| formula | symmetry | case | functional | remark | result | lab value |
|---|---|---|---|---|---|---|
| lanthanum hexaboride (LaB6) | Pm-3m | at the lattice parameters of GdB6 | PBEsol | - | mean density of states in a window of roughly ±0.2 eV centred on EF 0.121 states/eV per atom | - |
| K4HgP2 | R-3m | - | r2SCAN | doubtful | directionally averaged hole effective mass (harmonic mean) 2.407 m0 | - |
| SnGeC14 | P-4m2 | - | HSE06@PBE | - | calculated bandgap energy 2.73 eV | - |
| Mg2Hg4S5Se | P3m1 | - | PBE | doubtful: the gap is so narrow that the bands may be crossed or inverted | calculated bandgap energy 0.14 eV | - |
| LaAl2N3 | P-3m1 | - | PET-OMat-S (machine-learned potential) | - | G_VRH 64.94 GPa; VRH Young's modulus 171.7 GPa; stiffness matrix element C11 228.0 GPa; stiffness matrix element C12 119.5 GPa; stiffness matrix element C13 89.11 GPa; stiffness matrix element C33 425.5 GPa | - |
| ZrTi6PtSi8 | Pm | at 2.5 GPa | PBEsol | - | mean density of states in a window of roughly ±0.4 eV centred on EF 0.504 states/eV per atom | - |
| Ti3MoN4 | Cmmm | - | PET-OMat-S (machine-learned potential) | without LO-TO splitting | highest Γ-point phonon frequency 577 cm⁻¹ | - |
| orthorhombic iridium monosilicide | - | - | PBE | - | lowest zone-center optical phonon frequency (negative if imaginary) 81.51 cm⁻¹ | - |
| BaAl2B2O7 | R32 | +3% biaxial strain in the (0001) plane | PBEsol | - | cell volume per atom 15.3 Å³/atom | - |
| YAlO3 | Cc | - | HSE06@PBE | - | calculated Eg (direct) 5.343 eV | - |
| cubic perovskite strontium titanate | - | - | PBEsol | - | cell volume per atom 11.8 Å³/atom | volume 11.85 Å³/atom (diffraction) |
| matlockite-type BaFCl | P4/nmm | on the lattice of BaFBr | PBEsol | - | lowest zone-center optical phonon frequency (negative if imaginary) 73.63 cm⁻¹; mean clamped-ion dielectric constant 2.943; directionally averaged long-wavelength refractive index 1.716; double refraction (ne − no) -0.015 | unstrained BaFCl (tetragonal, P4/nmm): refractive index 1.64 (at 589 nm) |
| SbTaSe4 | - | sheet | PBE | - | ⟨dNN⟩ 2.635 Å; separation of the outermost nuclei along the surface normal 3.135 Å; cell length a 3.742 Å; b 6.845 Å; mean Ta-site bond distance (CN = 6) 2.617 Å | - |
| hexagonal diamond silicon | P63/mmc | ε_[1-100] = +1%, uniaxial | SCC-DFTB (tight binding) | without LO-TO splitting | highest Γ-point phonon frequency 507 cm⁻¹ | unstrained Si (4-layer polytype, P63/mmc): highest zone-centre phonon 516 cm⁻¹ (powder, Raman at room temperature) |
| CoAg2Cu5 | P3m1 | -0.75% uniaxial strain along [1-100] | PBE | - | mean transverse strain ε_trans 0.254 % | - |
| HCdSeCl | P63mc | - | PBE | - | mean clamped-ion dielectric constant 4.149; directionally averaged long-wavelength refractive index 2.037 | - |
| silica (SiO2) | I41/amd | - | RPBE | - | cell volume per atom 9.0 Å³/atom | SiO2 (P3121): volume 12.56 Å³/atom (diffraction) |
| HZO (HfZrO4) | Cmmm | - | MACE-MPA-0+D3(BJ) (machine-learned potential) | - | cell volume per atom 12.9 Å³/atom | - |
| GeSi11 | P3m1 | - | rVV10 | doubtful: it includes the strain energy of another functional's geometry | formation energy from the elements 0.02 eV atom⁻¹ | - |
| Ta3NiC4 | Immm | - | LAK | - | mean density of states in a window of roughly ±0.2 eV centred on EF 0.368 states/eV per atom | - |
| Ga2SeTe2 | R-3m | - | SCAN | - | calculated bandgap energy 0.00 eV | Ga2SeTe2 (defect zincblende, vacancies without long-range order, F-43m): band gap 1.27 eV (optical transmission and reflectance) |
| PbNiCl4 | C2/m | biaxially strained by -4.5% in the (100) plane | PBE | - | magnetization M 0.33 μB per atom | - |
| Ag2Ni3Sn2 | Cm | biaxially strained by -3% in the (010) plane | PBEsol | - | mean density of states in a window of roughly ±0.2 eV centred on EF 0.584 states/eV per atom; total energy per atom referenced to zero strain 15.02 meV atom⁻¹; mean in-plane stress (negative in compression) -5.359 GPa | - |
| SnSi7 | P3m1 | at the lattice parameters of GeSi7 | PBEsol | without LO-TO splitting | highest Γ-point phonon frequency 513 cm⁻¹ | - |